First-principles data

Task: estimate the HSE03 result for an ultrathin sheet of PtSSe.
Answer: calculated smallest direct gap 2.250 eV

Task: estimate the HSE06@PBE result for an ultrathin sheet of Zr₃Hf₂S₁₀ (under an in-plane biaxial strain of -2.4%).
Answer: ionization energy 6.8 eV

Task: estimate the MACE-MPA-0 (machine-learned potential) result for HfGeO₄ in P-4m2.
Answer: volume 11 Å³/atom
Experiment gives HfGeO4 (I41/a) a volume of 10.34 Å³/atom (diffraction).

Task: estimate the PET-OMat-S (machine-learned potential) result for GeSiO₄ in P6₃ (at 12 GPa).
Answer: volume 14 Å³/atom

Q: What does DFT (r2SCAN) give for epsilon-FeSi in P2₁3 (uniaxial [001] strain of -3%) (remark: without LO-TO splitting)?
A: The highest zone-center phonon frequency is 510 cm-1.
As measured, unstrained FeSi (cubic B20, P213) has a highest zone-centre phonon of 436 cm⁻¹ (Raman scattering).

Q: What does DFT (PBE) give for NbTaP₂ in P-6 (remark: doubtful: it includes the strain energy of another functional's geometry)?
A: The formation energy is -0.4 eV/atom.

Q: What does DFT (r2SCAN) give for GaAl6P7 in Cm (-3% biaxial strain in the (010) plane, other dimensions held)?
A: The calculated smallest direct gap is 1.918 eV.

Q: What does DFT (PBE) give for AlInScN₃ in Imm2 (uniaxial strain ∥ [100]: -1.5%, transverse dimensions constant)?
A: The mean distance to the nearest neighbour is 2.124 Å, the shortest distance from Sc to its first shell of neighbours is 2.140 Å and the longest distance from Sc to its first shell of neighbours is 2.311 Å.

Task: estimate the DFT (PBE) result for CsCl-type CsI (remark: without LO-TO splitting).
Answer: highest zone-center phonon frequency 46 cm-1
In the lab, it shows a highest zone-centre phonon of 63.7 cm⁻¹ (give or take 1.7).

Task: estimate the r2SCANh result for Cd₅S₂Se₂Te in I-4m2.
Answer: calculated smallest direct gap 1.504 eV

Q: What does rev-vdW-DF2 give for MnBr₂ in C2/m (applied [010]–[001] shear of +3%)?
A: The largest spin moment on one atom is 4.369 μB, the energy relative to the unstrained cell is 0.455 meV/atom and the shear stress is 0.186 GPa.
Experimentally, unstrained MnBr2 (trigonal, P-3m1) has an ordered moment of 5 μB (for Mn, 1.35 K).

Q: What does DFT (LDA) give for Ga₂CdMgSc₂O₈ in Pm?
A: The calculated smallest direct gap is 2.519 eV.

Task: estimate the DFT (PBEsol) result for PtMo in P4/mmm.
Answer: density 16.22 g/cm³, mean distance to the nearest neighbour 2.697 Å, lattice constant a 2.697 Å, lattice constant c 4.096 Å and mean distance from the Pt site to its 12 nearest neighbours 2.765 Å
When PtMo (phase not stated) is measured, the density is 15.7 g/cm³ (approximate).

Task: estimate the DFT (LDA) result for Mo₂WN₃ in P-6m2 ((11-20) in-plane biaxial strain of -1%).
Answer: density of states within about 0.4 eV of the Fermi level 0.457 states/eV per atom

Q: What does PBEsol0 give for diamond (C)?
A: The calculated smallest direct gap is 7.710 eV.
Measurements on it find a smallest direct gap of 7.3 eV (ultraviolet reflectance with Kramers-Kronig analysis).

Q: What does PET-MAD-S 1.6 (machine-learned potential) give for Hg₅Se₂Te₃ in R3m?
A: The elastic constant C44 is 7.85 GPa, the Poisson's ratio (Hill average) is 0.385, the longitudinal speed of sound in a polycrystal is 2.653 km/s, the transverse speed of sound in a polycrystal is 1.149 km/s and the elastic Debye temperature is 120.2 K.

Q: What does DFT (LDA) give for HfZrSe2Te2 in Pm (-2.4% uniaxial strain along [001])?
A: The volume is 25 Å³/atom.

Q: What does DFT (PBEsol) give for LaPd2 in P6/mmm (+1% biaxial strain in the (0001) plane)?
A: The lattice constant a is 4.528 Å, the lattice constant c is 3.681 Å, the density is 8.936 g/cm³, the mean distance to the nearest neighbour is 2.809 Å, the shortest distance from La to its first shell of neighbours is 3.197 Å and the longest distance from La to its first shell of neighbours is 3.197 Å.

Q: What does DFT (PBEsol) give for BGaAlSb₃ in P3m1?
A: The density is 5.190 g/cm³, the mean distance to the nearest neighbour is 2.466 Å, the lattice constant a is 4.125 Å, the lattice constant c is 10.26 Å and the mean distance from the B site to its 4 nearest neighbours is 2.426 Å.

Task: estimate the PET-OMat-S (machine-learned potential) result for CrTiC₂ in R-3m ((0001) in-plane biaxial strain of +1.5%).
Answer: volume 9 Å³/atom

Task: estimate the PW91 result for an ultrathin sheet of Sb₂SeTe₂.
Answer: electron affinity 4.5 eV

Q: What does DFT (PBE) give for LiNa₅S₆ in Amm2?
A: The lattice constant a is 5.317 Å, the lattice constant b is 13.13 Å, the lattice constant c is 7.578 Å, the density is 1.973 g/cm³ and the mean distance to the nearest neighbour is 2.499 Å.

Task: estimate the DFT (PBEsol) result for NiPt in P4/nmm (at the lattice parameters of RuNi).
Answer: net magnetic moment 0.4 μB/atom
Experimentally, unstrained NiPt (disordered, Fm-3m) has a saturation moment per atom of 0.25 μB (disordered, vibrating sample magnetometer).

Task: estimate the SevenNet-l3i5 (machine-learned potential) result for Al₂ScLaO₆ in P4/mmm.
Answer: elastic constant C44 90.48 GPa, Poisson's ratio (Hill average) 0.299, longitudinal speed of sound in a polycrystal 7.766 km/s, transverse speed of sound in a polycrystal 4.160 km/s and elastic Debye temperature 634.2 K